Formula, Space group, Case, lab value, Theory, Remark, Result
BaCO3, Pnma, "(001) surface, 17.7 Å film", -, LDA, -, ionization potential 4.41 eV
rhombohedral ordered InGa0.5Al0.5O3, #146, "mercury substitutional on gallium, on 1 of 4 sublattice sites", -, PBEsol, -, total spin magnetic moment of the cell 0.999 Bohr magnetons; highest spin magnetic moment among all atomic sites 0.159 Bohr magnetons
2H-SiC, P63mc, "neutral H interstitial, 48-atom cell, Si-rich", -, MACE-MPA-0 (machine-learned potential), -, formation energy 2.11 eV
monoclinic ordered Ga0.75Al0.25As, #8, "(010)-oriented surface, 7.9 Å thick film", "Ga0.75Al0.25As (alloy, F-43m): band gap = 1.81 eV (film, 300 K, direct, reflectivity)", PBE0@PBE, -, calculated band gap 2.73 eV
r-BN, -, "atomically thin sheet, layer count 1", -, rVV10, -, electron band mass 0.95 m₀
cubic CuAl, #221, -, CuAl (C2/m): volume = 14.03 Å³/atom (diffraction), EAM (force field), -, mean atomic volume 14.0 Å^3/atom
γ-InSe, #160, "atomically thin sheet, 2 ML", -, LDA (VWN), -, electron band mass 0.14 m₀
AlTaO4, I41md, -, AlTaO4 (C2/m): volume = 11.73 Å³/atom (diffraction), MACE-MPA-0 (machine-learned potential), -, mean atomic volume 10.6 Å^3/atom
trigonal CaZn5O6, #156, "neutral missing zinc atom (site 4 of 5), vs. pure elements, 36 atoms/cell", -, PBEsol, -, formation energy 5.44 eV
trigonal MgGeN2, #156, "gallium substitutional on germanium, (0001) biaxial strain ε_∥ = -0.5% (ordered-cell indexing), 1 of 9 sublattice sites", "MgGeN2 (Pna21): band gap = 4.28 eV (film, optical transmittance)", PBE, doubtful, calculated largest energy gap near the Fermi level 0.252 eV
orthorhombic ordered Si0.5Ge0.5O2, #30, "neutral silicon-on-germanium antisite defect, supercell size: 24 atoms", -, r2SCAN, -, calculated largest energy gap near the Fermi level 4.271 eV; calculated E_gap (HOMO-LUMO) 4.271 eV
rhombohedral ordered Ba0.5Sr0.5F2, #166, "(11-20)-oriented surface, 4.3 Å thick film", -, PBE, -, electron affinity χ 1.17 eV
TaN, -, "(10-10)-oriented film, ca. 8 Å thick", -, PBEsol, -, lattice parameter a 2.896 Å; length of lattice vector b 5.179 Å; mean nearest-neighbor separation 2.077 Å; out-of-plane distance between the outermost atoms 5.603 Å
cubic K2RbBi, #225, -, -, PBE, doubtful: the cell and its end members may not have kept one structure, energy relative to the composition-weighted average of Rb3Bi and K3Bi in their Fm-3m forms -16.72 meV atom⁻¹
orthorhombic SiO2, #33, "(010)-oriented surface, 7.0 Å thick film", SiO2 (amorphous): mean surface energy = 0.26 J/m² (siloxane (Si-O-Si) surface), PBE, doubtful: it includes the strain energy of another functional's geometry, γ_surf 1.86 J m-2
rutile VO2, -, "(001)-oriented surface, 5.7 Å thick film", -, r2SCAN, -, electronic DOS in a window of about ±0.2 eV centered on the Fermi energy 0.392 states/eV per atom; spin polarization ratio near the Fermi energy 100 %; highest spin magnetic moment among all atomic sites 1.165 Bohr magnetons
rhombohedral InAlO3, #155, -, -, SevenNet-l3i5 (machine-learned potential), -, G_H 83.71 GPa; Young's modulus (Voigt–Reuss–Hill average) 218.8 GPa; second-order elastic constant C11 333.4 GPa; second-order elastic constant C12 165.8 GPa; second-order elastic constant C13 111.8 GPa; second-order elastic constant C33 277.1 GPa
WSTe, -, atomically thin sheet, -, PET-OMAD-S (machine-learned potential), -, average in-plane Young's modulus Y_2D 116.9 N/m
AlGa3H12, R-3m, -, -, PBEsol, -, mean atomic volume 12.0 Å^3/atom
9R-ZnS, R3m, "(11-20) surface, 5.6 Å film", ZnS (phase not stated): ionisation energy = 7.6 eV, LDA, -, ionization potential 6.31 eV
rhombohedral CoF3, #167, "(10-10)-oriented surface, 4.4 Å thick film", -, PBE+U, not the ground state, highest spin magnetic moment among all atomic sites 3.197 Bohr magnetons
HfWO5, Pmma, "neutral W vacancy, 28-atom cell, from the pure elements", -, r2SCAN, doubtful: it includes the strain energy of another functional's geometry, formation energy 16.95 eV
tetragonal TaMoN, #129, "carbon substitutional on nitrogen, on 1 of 8 sublattice sites", -, r2SCAN, -, electronic DOS in a window of about ±0.4 eV centered on the Fermi energy 0.256 states/eV per atom
triclinic ScInSiGeO7, #1, "neutral missing oxygen atom (site 6 of 7), supercell size: 33 atoms", -, r²SCAN+D3(BJ)-ATM, -, calculated largest energy gap near the Fermi level 2.722 eV; calculated E_gap (HOMO-LUMO) 2.722 eV